| compound | symmetry | case | lab value | theory | remark | result |
|---|---|---|---|---|---|---|
| AgSbSeTe | P3m1 | - | - | GGA-PBE | without LO-TO splitting | highest Γ-point phonon frequency 147 cm-1 |
| AuAgSn2In2 | P-6m2 | - | - | GGA-PBEsol | doubtful | DOS within ~0.2 eV of EF 0.368 states/eV per atom |
| Zr2V3W4Mo | Cmm2 | - | - | GGA-PBEsol | - | V/N 15.7 Å³ per atom |
| Ni3Ag3Sn2 | Pm | - | - | PET-OMat-S (machine-learned potential) | - | arithmetic mean of the Voigt and Reuss shear moduli 28.48 GPa; Hill-averaged Young's modulus 77.94 GPa; νH 0.369; longitudinal wave velocity of the polycrystalline aggregate 3.808 km/s; transverse acoustic velocity vT in polycrystalline form 1.737 km/s; Debye temperature derived from elastic moduli 230.3 K |
| Fe3Co3Pd2Ni4 | Cm | +3.6% uniaxial strain parallel to [100] | - | GGA-PBEsol | - | maximum distance from Ni to its first-shell neighbors 2.651 Å; strain averaged over the two transverse directions -1.044 % |
| Sn2Si3CGe4 | R3m | - | - | GGA-PBE | - | V/N 22.7 Å³ per atom |
| InGaAlN3 | P3m1 | +2.4% uniaxial strain parallel to [0001] | - | GW (G0W0 from PBE) | - | theoretical bandgap energy 1.45 eV |
| Y3Sc4InN8 | Pm | at 6 GPa | - | HSE | - | theoretical direct gap Eg,dir 1.457 eV |
| ordered Ta1.5Nb0.5O5 | Pm | +1% (001) biaxial strain | - | GGA-PBEsol | - | theoretical direct gap Eg,dir 2.769 eV |
| W3Se5S | - | 2D sheet | - | GGA-PBEsol | doubtful | electron affinity 3.45 eV |
| In4Se3S | - | sheet | - | GGA-PBEsol | doubtful | hole effective mass mh* harmonically averaged over directions 3.910 mₑ |
| HfZrC2 | R-3m | -3.6% uniaxial strain along [1-100] | - | GGA-PBE | - | unit-cell parameter c 16.34 Å; crystallographic density Dx 9.722 g/cm^3; mean distance to the closest neighbouring atom 2.291 Å; d_min(Zr–first shell) 2.309 Å; maximum distance from Zr to its first-shell neighbors 2.349 Å; strain averaged over the two transverse directions 0.814 % |
| InAl2As2Sb | Cm | - | - | GGA-PBEsol | - | V/N 27.2 Å³ per atom |
| HfV3C4 | C2/m | - | - | r²SCAN | - | E_form -0.66 eV atom⁻¹ |
| SrPbRu2O6 | Imm2 | - | - | r2SCAN+rVV10 | - | total magnetic moment per atom 0.40 μ_B/atom |
| ZrAl2Sn | Pmm2 | +2% uniaxial strain along [100] | - | WC | doubtful | average band velocity magnitude at EF 4.711 10⁵ m/s |
| VTi2ZrN4 | P2/m | +1% (010) biaxial strain | - | GGA-PBEsol | - | theoretical bandgap energy 0.00 eV |
| TiCrO3 | R32 | - | - | PBE+U | doubtful | total magnetic moment per atom 0.40 μ_B/atom |
| Ba2SrSn3O9 | P-3m1 | - | - | HSE06@PBE | - | theoretical direct gap Eg,dir 2.454 eV |
| TaWCSi | C2/m | - | - | MACE-MPA-0 (machine-learned potential) | without LO-TO splitting | highest Γ-point phonon frequency 471 cm-1 |
| ZrSiC2 | P6_3mc | - | - | r²SCAN | - | electron band mass 0.48 mₑ |
| SbFe3O6 | R3 | - | - | LDA | - | total magnetic moment per atom 0.39 μ_B/atom |
| calcite-type gallium borate | R-3c | +1% (10-10) biaxial strain | unstrained GaBO3 (R-3c): volume = 8.53 Å³/atom (100 K, diffraction) | PET-MAD-S 1.6 (machine-learned potential) | - | V/N 8.7 Å³ per atom |
| NiPdMn2Co4O8 | C2/m | - | - | MACE-MPA-0 (machine-learned potential) | - | K0 145 GPa |